Simulation summary

CuCr<sub>5</sub>S<sub>8</sub> (F-43m, no. 216)
functional: r2SCAN meta-GGA
V/N: 17.6 Å^3/atom

vanadium monoxide (C2/m, no. 12)
functional: r2SCAN+U
formation energy per atom: -2.00 eV atom⁻¹
experiment: VO (face-centred cubic, Fm-3m): formation enthalpy -431.8 kJ/mol (298 K)

TaNbO<sub>3</sub>F<sub>3</sub> (R3m, no. 160), start: r²SCAN
functional: G₀W₀@r2SCAN
quasiparticle renormalization factor Z at E<sub>F</sub> from G₀W₀ on top of r²SCAN: 0.56
quasiparticle band narrowing at the Fermi energy (G₀W₀ on top of r²SCAN): 11 %
occupied band width W<sub>occ</sub> (G0W0 starting from r²SCAN): 0.44 eV

Lu<sub>3</sub>Cu<sub>6</sub>ScIn<sub>2</sub>O<sub>12</sub> (C2/m, no. 12)
functional: r2SCAN+U
formation energy per atom: -2.23 eV atom⁻¹

hafnon (hafnium silicate), temperature: 300
functional: Boltzmann equation in the hybrid HSE06
average κ<sub>L</sub> at 300 K (HSE06, BTE): 19.92 W/m-K
smallest principal value of the lattice thermal conductivity tensor at 300 K (HSE06): 18.8 W/m-K
max/min LTC anisotropy at 300 K (DFT-HSE06 + BTE): 1.17
mean relative phonon linewidth at 300 K (BTE, HSE06): 1.00 %
experiment: thermal conductivity 11 W/(m K) (polycrystal, 295 K)

CaCo2O4 (P2/m)
functional: r2SCAN meta-GGA
ρ<sub>calc</sub>: 4.98 g/cm3
energy relative to the most stable decomposition products: 74 meV per atom
cohesion energy: 5.14 eV atom⁻¹

TiMn<sub>3</sub> (Fm-3m, no. 225)
functional: r2SCAN meta-GGA
net magnetic moment μ: 0.22 Bohr magnetons per atom

NaB3Se5 (Pna21), gap: HSE06, wavelength: 589, thickness: 500
functional: r2SCAN with independent particles and HSE06's gap, at 589 nm
refractive index n at 589 nm (below the direct band gap): 2.40
optical birefringence at λ = 589 nm (provided ħω is below the direct bandgap): 0.249

BeSiP<sub>2</sub> (Pna2<sub>1</sub>, no. 33), (010) surface
functional: r2SCAN meta-GGA
ionization potential: 5.82 eV

Y<sub>2</sub>IrO<sub>6</sub> (P2<sub>1</sub>/c, no. 14)
functional: Boltzmann equation in r2SCAN
ratio of coherence conductivity κ<sub>c</sub> to total lattice thermal conductivity κ<sub>L</sub> at 300 K (BTE with the r2SCAN functional): 8.78 %
mean relative spectral width of the phonon modes at 300 K from Boltzmann transport theory at the r²SCAN level: 2.71 %

BaAlSi<sub>5</sub> (Pnma, no. 62)
functional: a learned potential, on a structure that the potential relaxed and DFT didn't
equilibrium volume V<sub>0</sub> from ML force field relaxation only (no DFT relaxation): 20.49 Å^3/atom
formation energy from a machine-learning potential on its own relaxed structure without DFT relaxation: -0.168 eV atom⁻¹
machine-learned force field energy above the hull of competing phases (MLFF-optimised geometry, not optimised by DFT): 54 meV per atom

Rh<sub>2</sub>Si (Fm-3m, no. 225)
functional: r2SCAN meta-GGA
bulk modulus B<sub>0</sub>: 226 GPa

BaCu2GeTe4 (P3121)
functional: r2SCAN+rVV10
bulk modulus B<sub>0</sub>: 39 GPa

tin monosulfide (Ama2, no. 40), temperature: 300
functional: r2SCAN+rVV10
lattice contribution to the c-axis thermal conductivity at 300 K from Boltzmann transport theory at the r2SCAN level: 1.67 W/m-K
experiment: SnS (Pnma): thermal conductivity 3.03 W/(m K) (single crystal, 298 K, lattice part, before Se alloying)

ordered GeTe<sub>0.8</sub>Se<sub>0.2</sub> (R3m, no. 160), temperature: 600, bands: hse06, carriers: electrons, doping: 19
functional: phonons at Γ and the response to a field (r2SCAN+rVV10)
low-frequency dielectric constant used as input to AMSET: 90.1
effective polar optical phonon energy ħω_po: 20 meV

CaPt2O4 (P42/mmc)
functional: GGA-PBEsol
formation energy per atom: -1.26 eV atom⁻¹